When the (101) facet of rutile (titanium(IV) oxide) (thickness t = 7.5 Å) is calculated with DFT-HSE06, the ionization energy is 7.49 eV. Experiment gives TiO2 (P42/mnm) an ionisation energy of 8.2 eV ((110) face).

When CuCrS2 [R3m] is calculated with DFT-PBEsol, the largest spin moment on one atom is 2.598 μB. In the lab, CuCrS2 (R3m) shows an ordered moment of 2.37 μB (for Cr, by neutron diffraction).

We ran DFT-PBEsol on Ti5NiPd2Si8 [Pm] and found that its mean distance from Pd to its 6 nearest neighbours is 2.504 Å and its mean distance from Ni to its 6 nearest neighbours is 2.407 Å.

We ran MACE-MPA-0+D3(BJ) (machine-learned potential) on ZnBe₃SSe₃ [R3m] and found that its bulk modulus is 88 GPa.

We ran PW91 on the rock-salt strontium monotelluride(110) surface [Fm-3m] (thickness t = 7.0 Å) and found that its ionization energy is 3.80 eV.

We ran DFT-PBEsol on Cu substituting for Ni (site 2 of 2) in Cs2Ni3P2I2 [Fmm2] (8.33% Cu) and found that its lattice constant a is 6.303 Å, its lattice constant b is 14.92 Å, its lattice constant c is 10.97 Å, its mean distance from the doped site to its 2 nearest neighbours is 2.276 Å and its change in volume per atom is 0.652 %.

We ran DFT-PBEsol on a neutral N vacancy (next to 3 Ge) in ordered Ge₁.₅Si₁.₅N₄ [P-6] (28-atom cell, chemical potentials of the pure elements) and found that its defect formation energy is 3.14 eV.

When neutral interstitial Ta in NbTaY₂O₈ [P2] (calculated in a cell of 24 atoms) is calculated with DFT-PBE, the net spin moment of the cell is 1 μB and the largest spin moment on one atom is 0.358 μB.

When the (100) facet of HfO₂ (hafnium(IV) oxide) [P4₂/nmc] (thickness t = 8.9 Å) is calculated with revPBE, the ionization energy is 4.87 eV.

We ran PET-OMat-S (machine-learned potential) on Hf2NbC3 [Immm] and found that its volume is 12.1 Å³/atom.

We ran DFT-PBE on P substituting for S in a sheet of WS₂ (tungsten(IV) sulfide) (in-plane ε_xx = ε_yy = -2%, 1/24 substitution) (remark: doubtful) and found that its work function is 5.72 eV.

When Sb substituting for Te in PtSTe [P-3m1] (1/8 substitution) is calculated with rev-vdW-DF2, the substitution energy is 0.07 eV.

We ran PBE+U on the tetragonal rutile vanadium(IV) oxide(001) surface (thickness t = 4.3 Å) and found that its largest spin moment on one atom is 1.120 μB.

We ran DFT-PBE on the (110) surface of GeSiO4 [C2221] (15.0 Å film) (remark: doubtful: it includes the strain energy of another functional's geometry) and found that its surface energy is 1.00 J/m2.

We ran DFT-HSE06 on an atomically thin sheet of MoSeTe [Cm] (3-layer) and found that its calculated band gap is 0.86 eV.

When the dicesium tin hexaiodide double perovskite(111) surface (thickness t = 13.9 Å) is calculated with DFT-PBEsol, the ionization energy is 5.74 eV. As measured, Cs2SnI6 (Fm-3m) has an ionisation energy of 5.94 eV (powder, 300 K, UPS).

We ran SevenNet-0 (machine-learned potential) on ZrVMnOs [F-43m] and found that its energy of formation is -0.19 eV/atom.

We ran DFT-PBEsol on the zinc-blende Si₀.₅Ge₀.₅(110) surface [F-43m] (5.9 Å slab, dangling bonds saturated with H) and found that its electron affinity is 3.23 eV.

When Rh₂S₃ (dirhodium trisulfide) [R-3c] is calculated with HSEsol, the calculated band gap is 1.16 eV. Experimentally, Rh2S3 (orthorhombic, Pbcn) has a band gap of 0.8 eV (thermal gap).

We ran DFT-PBE on Mn substituting for Hf in MoHfC [P3m1] (1/9 substitution) and found that its substitution energy is 1.48 eV.

We ran DFT (LDA) on the WHfO₄(101) surface [P4/mmm] (thickness t = 8.6 Å) and found that its density of states within about 0.2 eV of the Fermi level is 0.541 states/eV per atom.

When Hg substituting for Ga in GaSb [R3m] (under -1.5% of biaxial strain in the (111) plane, 1 in 16) is calculated with DFT (LDA) (remark: doubtful: it includes the strain energy of another functional's geometry), the substitution energy is 0.64 eV.

We ran vdW-DF2 on Sb substituting for Sn (next to 4 Si) in Sn₂Ge₃Si₇ [P3m1] (1/6 substitution) and found that its density of states within about 0.4 eV of the Fermi level is 0.198 states/eV per atom.

When Re₂Na₂AsP [P4mm] (at a (001) biaxial strain of +3%) is calculated with SCAN, the density of states within about 0.4 eV of the Fermi level is 0.515 states/eV per atom.

We ran PET-MAD-S 1.6 (machine-learned potential) on marcasite-type RuAs2 [Pnnm] and found that its energy of formation is -0.44 eV/atom.

When the (100) facet of NbAs₂ (niobium diarsenide) [C2/m] (thickness t = 12.2 Å) is calculated with DFT-PBEsol, the mean distance to the nearest neighbour is 2.610 Å, the distance between the film's outermost nuclei is 10.47 Å and the shortest distance between two atoms is 2.534 Å.

When CdPtY [I4mm] is calculated with PET-OMat-S (machine-learned potential), the volume is 21.5 Å³/atom.

We ran DFT-PBE on ordered SnS₁.₅Se₀.₅ [Ima2] and found that its energy of formation is -0.35 eV/atom.

When the B20 AlPt(110) surface [P2₁3] (thickness t = 6.9 Å) is calculated with DFT-PBEsol, the work function is 4.62 eV.

We ran MACE-MPA-0 (machine-learned potential) on In substituting for Zn (site 1 of 5) in Zn₅MgS₃Se₃ [P3m1] (1/15 substitution) and found that its substitution energy is 0.82 eV.

We ran DFT-PBE on a neutral Au vacancy in Ag₇Au [Pmm2] (32-atom cell, Ag-rich growth conditions) (remark: doubtful: it includes the strain energy of another functional's geometry) and found that its defect formation energy is 0.95 eV.

When the B2 ruthenium monoaluminide(110) surface (thickness t = 8.5 Å) is calculated with DFT-PBE, the density of states within about 0.2 eV of the Fermi level is 0.880 states/eV per atom.